K2Te3 (Pnma) was studied in r²SCAN+rVV10 (remark: no self-trapped carrier was found), where its stabilisation energy of the self-trapped hole relative to the delocalised hole equals 0.00 eV.

Sc5Bi4As (I4/mmm) was studied in r²SCAN+rVV10, where its net spin moment equals 0.00 μB per atom.

Within r²SCAN, the (101) facet of CaPtAl6 (P4/mmm) is found to have a surface energy per unit area of 1.15 J/m^2.

triclinic CaGe2O5 was studied in r²SCAN, where its elastic shear modulus equals 65 GPa and its Young's modulus E equals 167 GPa.

Within r²SCAN, the (101) facet of TmFe3Si2 (Pmmn) is found to have a surface energy per unit area of 2.06 J/m^2.

The (011) facet of Zr3InN (Cmcm) was studied in LDA, where its electron work function equals 3.88 eV.

Within HSEsol, AgSi29N40 (P1) is found to have a formation energy from the elements of -1.14 eV per atom.

The (011) facet of Ti4NiC2 (Cmcm) (NSP calculation) was studied in r²SCAN, where its surface energy per unit area equals 2.50 J/m^2.

Within r²SCAN, alpha′-Ga2S3 (Cc) is found to have an incompressibility of 39 GPa. As measured, Ga2S3 (Cc) has a bulk modulus of 47 GPa (powder, high-pressure X-ray diffraction).

MgCr2F12 (P-1) was studied in r²SCAN+U+rVV10, where its elastic shear modulus equals 20 GPa and its Young's modulus E equals 47 GPa.

SiAs4S8 (F-43m) was studied in DD-r²SCANH with spin-orbit coupling, where its computed energy band gap equals 1.61 eV.

Within r²SCAN+rVV10, Cu6TaNbTe8 (P-4m2) is found to have an incompressibility of 38 GPa.